First-principles data

Experimentally, CdS (wurtzite, P63mc) at ambient pressure has an electron mass of 0.21 m_e (300 K). Calculations on wurtzite CdS (P6_3mc, No. 186) (at 6 GPa) with TASK yield an electron effective mass of 0.22 m_e.
With GLLB-SC, we obtain for rock-salt SrS (Fm-3m, No. 225) (strained +3% in shear between [001] and [110]) (remark: doubtful) an electron effective mass of 0.44 m_e.
Calculations on TiNiSi (F-43m, No. 216) (+2.4% uniaxial deformation along [001], cell otherwise fixed) with LDA (remark: doubtful) yield an electron effective mass of 0.91 m_e.
With PBEsol, we obtain for rock-salt NaF (Fm-3m, No. 225) an electron effective mass of 0.56 m_e.
Calculations on GeSiC2 (P-4m2, No. 115) (+1% uniaxial deformation along [001], cell otherwise fixed) with PBEsol yield an electron effective mass of 0.30 m_e.
With rSCAN, we obtain for Li2CN2 (I4/mmm, No. 139) (at 6 GPa) an electron effective mass of 0.68 m_e.
Experimentally, TiO2 (anatase, I41/amd) at ambient pressure has an electron mass of 1 m_e (single crystal). Calculations on anatase TiO2 (I41/amd) (at 7.5 GPa) with PBEsol yield an electron effective mass of 0.52 m_e.
As measured, SnO2 (P42/mnm) has an electron mass of 0.3 m_e (density-of-states). Calculations on tetragonal rutile SnO2 with PBEsol yield an electron effective mass of 0.18 m_e.
With PBEsol, we obtain for zinc-blende SiGe (+1% biaxial strain parallel to (001), zero out-of-plane strain) an electron effective mass of 0.28 m_e.
In the lab, unstrained C (diamond, Fd-3m) shows an electron mass of 0.386 m_e (single crystal, conductivity, time-resolved cyclotron resonance). With WC, we obtain for cubic diamond (C) (-1.6% (001) biaxial strain) an electron effective mass of 0.39 m_e.
When unstrained ZnO (wurtzite, P63mc) is measured, the electron mass is 0.23 m_e (band mass, high-frequency limit, cyclotron resonance). Calculations on wurtzite ZnO (P6_3mc, No. 186) (-0.75% (0001) biaxial strain) with PBE yield an electron effective mass of 0.15 m_e.
With PBE, we obtain for Na4I3Cl (Pm-3m, No. 221) an electron effective mass of 0.31 m_e.
With PBEsol, we obtain for antifluorite Na2O (at 15 GPa) an electron effective mass of 0.35 m_e.
With PBE, we obtain for InGaAlAs3 (Imm2, No. 44) (remark: doubtful: the gap is so narrow that the bands may be inverted) an electron effective mass of 0.02 m_e.
In experiments on CdSe (F-43m), the electron mass is 0.119 m_e (film, doped, 10.5 nm, 4.2 K, cyclotron resonance). With LDA, we obtain for zinc-blende CdSe (F-43m, No. 216) (+1.6% (111) biaxial strain) an electron effective mass of 0.05 m_e.
Calculations on rhombohedral NaN3 (at 5 GPa) with LDA yield an electron effective mass of 1.40 m_e.
Calculations on B1 MgS with r²SCAN yield an electron effective mass of 0.35 m_e.
Calculations on Cd2HgS2Se (I-4m2, No. 119) with PBEsol (remark: doubtful: the gap is so narrow that the bands may be inverted) yield an electron effective mass of 0.03 m_e.
Calculations on BN (F-43m) (+1% biaxial strain in the (111) plane) with r²SCAN yield an electron effective mass of 0.38 m_e.
With GLLB-SC, we obtain for SrAlGeH (P3m1, No. 156) (+1% (0001) biaxial strain) an electron effective mass of 0.25 m_e.
With LAK, we obtain for MgS2 (Pa-3) an electron effective mass of 0.78 m_e.
In the lab, unstrained GaAs (zincblende, F-43m) shows an electron mass of 0.07 m_e. With r2SCAN+rVV10, we obtain for ZB GaAs (-1.5% (111) biaxial strain) an electron effective mass of 0.06 m_e.
With MS2, we obtain for tetragonal GeS2 (I-42d) an electron effective mass of 0.77 m_e.
Calculations on GaAlN2 (R3m) (+1.6% biaxial strain in the (0001) plane) with PBE yield an electron effective mass of 0.21 m_e.
With PW91, we obtain for ScInN2 (R-3m, No. 166) an electron effective mass of 0.71 m_e.
When ZnS (cubic, F-43m) at ambient pressure is measured, the electron mass is 0.34 m_e. With PBE, we obtain for zinc-blende ZnS (at 5 GPa) an electron effective mass of 0.18 m_e.
With optB88-vdW, we obtain for cubic SrCl2 an electron effective mass of 0.32 m_e.
Calculations on CdP2O6 (P-31m, No. 162) with LDA yield an electron effective mass of 0.39 m_e.
Calculations on loellingite FeAs2 (-1.5% strain applied along the [100] axis) with PBEsol (remark: doubtful: the gap is so narrow that the bands may be inverted) yield an electron effective mass of 1.58 m_e.
Calculations on Mg2TiSnO6 (R3, No. 146) with mBJ (remark: doubtful) yield an electron effective mass of 2.36 m_e.
With r²SCAN, we obtain for CaMg2As2 (P-3m1, No. 164) an electron effective mass of 0.39 m_e.
Calculations on 2H-SnS2 (P-3m1) (-2% biaxial strain in the (0001) plane) with PBE+rVV10L yield an electron effective mass of 0.42 m_e.